[r2SCAN meta-GGA] Co2GeS4 (space group Pnma): formation energy per atom = -0.41 eV atom⁻¹
[DFT (PBEsol)] LaCoC (space group P42/mmc): ρ_calc = 6.97 g/cm3, N(EF) = 0.65 per eV per atom
[r2SCAN meta-GGA] (H3O)LiSO4 (space group Pna21), (111)-oriented surface: specific surface energy = 0.30 J/m^2
[HSE06 hybrid DFT] Ru2TeO6 (space group P42/mnm): cell volume per atom = 10.9 Å³ per atom
[r2SCAN meta-GGA] TmCrGe (space group Pnma): cell volume per atom = 19.5 Å³ per atom
[r2SCAN meta-GGA] BiGaO3 (space group Cm): formation energy per atom = -1.67 eV atom⁻¹
[r2SCAN+rVV10] Ti2V3P5 (space group Cmcm): formation energy per atom = -1.00 eV atom⁻¹
[r2SCAN+rVV10] PAt3O4 (space group P4/nmm): calculated electronic band gap = 1.14 eV
[a learned potential, harmonic, on a structure that the potential relaxed and DFT didn't] tellurium dioxide (space group P21/c): frequency of the softest zone-centre optic mode with a machine-learning interatomic potential (negative when imaginary) = 4 1/cm, highest Γ-point phonon frequency without LO-TO splitting (machine-learning potential) = 740 1/cm, phonon ω_min over cell-doubling q (ML potential, < 0 if imaginary) = 4 1/cm, most negative phonon frequency (MLIP, 0 if no imaginary modes) = 0 1/cm, upper limit of the phonon spectrum predicted by an ML potential = 771 1/cm, average phonon frequency from a machine-learning interatomic potential = 356 1/cm [lab value: TeO2 (alpha-TeO2 tetragonal, P41212): highest zone-centre phonon 784 cm⁻¹ (single crystal, polarized Raman)]
[the learned potential PET-MAD, at its own relaxed structure and not DFT's] Ba2Sr2BeO5 (space group P21/m): equilibrium volume predicted by a machine-learned interatomic potential = 20.29 Å³ per atom, MLFF-predicted E_form after MLFF relaxation = -2.820 eV atom⁻¹, ML-potential decomposition energy (negative if stable, all structures relaxed with the same potential) = 123 meV atom⁻¹
[r2SCAN meta-GGA] Mn3Ir (space group I4/mmm): cell volume per atom = 13.9 Å³ per atom
[r2SCAN meta-GGA] chloryl fluoride (space group P212121), (101)-oriented surface: ionization energy = 8.94 eV
[r2SCAN+rVV10] GeSb2Se7 (space group P-1): calculated electronic band gap = 0.74 eV
[r2SCAN meta-GGA] Na3Zr2ClO6 (space group Cm): magnetic moment = 0.00 μ_B/atom
[r2SCAN+U] Mn3SiO8 (space group C2/m): cell volume per atom = 8.9 Å³ per atom
[DFT (PBEsol)] MnIrGa2 (space group I4/mmm): ρ_calc = 11.85 g/cm3, energy above the lowest-energy combination of other phases = 91 meV atom⁻¹, N(EF) = 0.50 per eV per atom
[r2SCANh] Pb5Ta4O15 (space group P-3m1): calculated electronic band gap = 3.96 eV
[r2SCAN meta-GGA] KBa2Mn2As3 (space group Cmcm): formation energy per atom = -0.90 eV atom⁻¹
[r2SCAN+U] CuPdO2 (space group P2/m): magnetic moment = 0.00 μ_B/atom
[r2SCAN meta-GGA] Ti6Fe24AlSi17 (space group Immm): formation energy per atom = -0.41 eV atom⁻¹
[r2SCAN+rVV10] Cr2CuAs2 (space group Cmcm): ρ_calc = 6.87 g/cm3, energy above the lowest-energy combination of other phases = 57 meV atom⁻¹, atomisation energy per atom = 3.82 eV atom⁻¹, N(EF) = 0.26 per eV per atom
[r2SCAN meta-GGA] MgB13H11 (space group C2/m): formation energy per atom = -0.24 eV atom⁻¹
[r2SCAN meta-GGA] HfTi10MnB24 (space group Cmmm), (223)-oriented surface: specific surface energy = 3.08 J/m^2
[r2SCAN meta-GGA] Cr2ReC (space group R-3m): ρ_calc = 11.46 g/cm3, energy above the lowest-energy combination of other phases = 110 meV atom⁻¹, atomisation energy per atom = 5.46 eV atom⁻¹, N(EF) = 0.74 per eV per atom
[HSEsol] RbK2NbSe4 (space group I-42m): formation energy per atom = -1.20 eV atom⁻¹
[r2SCAN meta-GGA] Ca3ScAlSb4 (space group C2): formation energy per atom = -0.96 eV atom⁻¹
[r2SCAN meta-GGA] BaV3Rh5 (space group P-1): calculated electronic band gap = 0.00 eV
[r2SCAN meta-GGA] In2Mo3N6 (space group P63/mcm), non-spin-polarized: ρ_calc = 7.95 g/cm3, atomisation energy per atom = 4.86 eV atom⁻¹, N(EF) = 0.03 per eV per atom
[HSE06 hybrid DFT] NFO (space group C2/m): maximum atomic magnetic moment μ_max = 3.99 μB, μ0M = 0.00 T, energy of the lowest non-ferromagnetic order relative to the ferromagnetic state = -180 meV per magnetic atom [lab value: NiFe2O4 (inverse spinel, Fd-3m): ordered moment 4.86 μB (for Fe, tetrahedral A site, neutron diffraction); NiFe2O4 (trevorite, Fd-3m): saturation magnetisation 0.339 T]
[PET-MAD, harmonic, on a structure that the potential relaxed and DFT didn't] MgTa2O5 (space group Cmc21): frequency of the softest zone-centre optic mode with a machine-learning interatomic potential (negative when imaginary) = 53 1/cm, highest Γ-point phonon frequency without LO-TO splitting (machine-learning potential) = 839 1/cm, phonon ω_min over cell-doubling q (ML potential, < 0 if imaginary) = 32 1/cm, most negative phonon frequency (MLIP, 0 if no imaginary modes) = 0 1/cm, upper limit of the phonon spectrum predicted by an ML potential = 839 1/cm, average phonon frequency from a machine-learning interatomic potential = 374 1/cm
[PET-MAD, harmonic, on a structure that the potential relaxed and DFT didn't] VN2O7 (space group P21/c): frequency of the softest zone-centre optic mode with a machine-learning interatomic potential (negative when imaginary) = 23 1/cm, highest Γ-point phonon frequency without LO-TO splitting (machine-learning potential) = 1819 1/cm, phonon ω_min over cell-doubling q (ML potential, < 0 if imaginary) = -5 1/cm, upper limit of the phonon spectrum predicted by an ML potential = 1819 1/cm
[r2SCAN+rVV10] CuCdSi3As5 (space group Cc): cell volume per atom = 21.6 Å³ per atom